DFT results

Compound, Space group, Method, Volume [Å³ per atom], measured
orthorhombic intermetallic PrPdGa, #62, GGA-PBEsol, 19.8, -
ramsdellite titanium dioxide, -, vdW-DF-cx, 11.2, volume 11.43 Å³/atom (diffraction)
monoclinic intermetallic Sr2Ca3Zn2, #12, PET-MAD-S 1.6 (machine-learned potential), 36.3, -
orthorhombic scandium aluminum gallium oxide (Sc6AlGaO2), #69, r²SCAN, 17.0, -